Computed values

[HSE06] BaCaAu₂ (No. 225), (110) facet, thickness t = 10.7 Å: workfunction = 2.22 eV
[PBEsol] Pd₂CuSn (No. 123), point defect V_Cu (q = 0), 32 atoms/cell: average DOS within approximately ±0.4 eV of the Fermi level = 0.367 states/eV per atom
[HSE06] tetragonal Fe2B (I4/mcm): average DOS within approximately ±0.4 eV of the Fermi level = 0.308 states/eV per atom, spin polarisation near the Fermi level = -23.36 %, maximum site-projected spin moment = 2.951 μ_B [observed: ordered moment 1.9 μB (tetragonal CuAl2-type, for Fe)]
[rev-vdW-DF2] Ti4NbGe3 (I4/mcm): average DOS within approximately ±0.4 eV of the Fermi level = 0.868 states/eV per atom
[r2SCAN-L] Te₂As₂Se, sheet: ionization energy = 4.98 eV
[PBEsol] Y₅AgSe₄ (No. 12): enthalpy of formation = -1.55 eV atom⁻¹
[PBEsol] LaAlGe₂ (No. 63): volume per atom = 21.9 Å³/atom
[PBEsol] double perovskite La₂ZnRhO₆, (010) facet, thickness t = 8.5 Å: surface energy per unit area = 1.28 J/m2